We ran DFT-LDA on WGe3O8 in C2 (on the lattice of WSi3O8) (remark: doubtful: it relaxed to a cell whose proportions differ from the given one's by over 8%) and found that its calculated Eg (direct) is 0.840 eV.

We ran HSE on Al6S7 in P21/m (remark: doubtful: the step to a band edge, which was taken from another method's bands, may not hold here) and found that its calculated Eg (direct) is 0.672 eV.

We ran HSE06@PBE on α-N4Si3 (-1% biaxial strain in the (0001) plane) and found that its calculated Eg (direct) is 6.358 eV. Experimentally, unstrained N4Si3 (P31c) has an optical gap of 5.6 eV (powder, diffuse reflectance edge).

When Bi3SbSe3Te3 in Cm (+1% biaxial strain in the (001) plane) is calculated with r²SCAN, the calculated Eg (direct) is 0.741 eV.

We ran HSE06@PBE on Ca3O6W in R-3 (+1% biaxial strain in the (0001) plane) and found that its calculated Eg (direct) is 5.176 eV.

When zinc-blende SZn is calculated with HSE, the calculated Eg (direct) is 3.170 eV. As measured, it has a band gap of 3.54 eV (sphalerite, 298 K).

We ran HSE06@PBE on LuGa2AlSe6 in R3 and found that its calculated Eg (direct) is 0.994 eV.

When Ruddlesden-Popper Sr2SnO4 in I4/mmm (+1.6% biaxial strain in the (110) plane) is calculated with GGA-PBEsol, the calculated Eg (direct) is 2.990 eV. Experiment gives unstrained Sr2SnO4 (Cmce) an optical gap of 4.6 eV (roughly, at an unstated temperature, by optical absorption).

We ran HSE06@PBE on a freestanding sheet of BiSb3Se3Te3 (+2% uniaxial strain in its plane, at right angles to a shortest lattice vector) and found that its calculated Eg (direct) is 1.364 eV.

We ran GW (G₀W₀@PBE) on GeHfO8Si2 in Pm and found that its calculated Eg (direct) is 3.969 eV.

We ran WC on HfO8SiZr2 in Pmm2 and found that its calculated Eg (direct) is 1.847 eV.

We ran HSE06@PBE on GaSe2Tl in I222 (+2% uniaxial strain along [010]) and found that its calculated Eg (direct) is 1.088 eV.

When ordered Mg0.25Cd0.5Hg0.25Se in Cm is calculated with GGA-PBEsol, the calculated Eg (direct) is 0.564 eV.

When Ge2As2Te5 in P-3m1 is calculated with HSE, the calculated Eg (direct) is 0.622 eV.

When a freestanding sheet of Ga3SSe2 is calculated with PBE0@PBE, the calculated Eg (direct) is 3.775 eV.

When rhombohedral LaAlO3 in R-3c (+3% biaxial strain in the (11-20) plane) is calculated with GGA-PBEsol, the calculated Eg (direct) is 3.341 eV. Measurements on unstrained LaAlO3 (perovskite, R-3c) find a band gap of 5.6 eV.

When ordered Bi2Se1.5Te1.5 in Pm (+0.5% biaxial strain in the (001) plane) is calculated with HSE, the calculated Eg (direct) is 1.101 eV.

When YNbO4 in P-4m2 is calculated with GGA-PBE, the calculated Eg (direct) is 2.080 eV. In the lab, YNbO4 (C2/c) shows an optical gap of 4.4 eV (luminescence excitation spectrum).

When S5SeSn2Zr in P3m1 is calculated with r2SCAN+D3(BJ), the calculated Eg (direct) is 1.504 eV.

We ran GGA-PBE on ordered Zr0.25Ti0.75O2 in C222 (-2.4% uniaxial strain along [001]) and found that its calculated Eg (direct) is 2.326 eV.

We ran HSE06@PBE on Na2O3Te in Pma2 (-0.75% uniaxial strain along [100]) and found that its calculated Eg (direct) is 4.413 eV.

We ran GGA-PBE on Ag2Br4Pd in P4/mmm and found that its calculated Eg (direct) is 0.680 eV.

We ran r²SCAN on MgSn2ZnO4 in P4mm and found that its calculated Eg (direct) is 1.741 eV.

When α-AlCl4Cu is calculated with PBEsol0, the calculated Eg (direct) is 5.297 eV. Experimentally, it has an optical gap of 4.3 eV (powder, diffuse reflectance edge).

When zinc-blende CGe in F-43m is calculated with HSE06@PBE, the calculated Eg (direct) is 4.515 eV.

When a freestanding sheet of BiCl3 (on the lattice of YCl3) is calculated with HSEsol, the calculated Eg (direct) is 4.440 eV.

When AlBPSb in P3m1 is calculated with HSE, the calculated Eg (direct) is 1.814 eV.

We ran DFT-LDA on AgNO2 in Imm2 (+2.4% uniaxial strain along [100]) and found that its calculated Eg (direct) is 1.333 eV.

We ran HSE on BrFSr in P63/mmc and found that its calculated Eg (direct) is 6.311 eV.

When Rb2Pt3S4 in Fmmm is calculated with HSEsol, the calculated Eg (direct) is 2.534 eV.

We ran GW (G₀W₀@PBE) on ordered AlP0.5Sb0.5 in R3m (-3% uniaxial strain along [0001]) and found that its calculated Eg (direct) is 1.141 eV.

We ran HSE03 on Si-XII (+2% biaxial strain in the (0001) plane, other dimensions held) and found that its calculated Eg (direct) is 1.360 eV. In the lab, unstrained Si (Fd-3m) shows a smallest direct gap of 3.5 eV (298 K, at zone centre).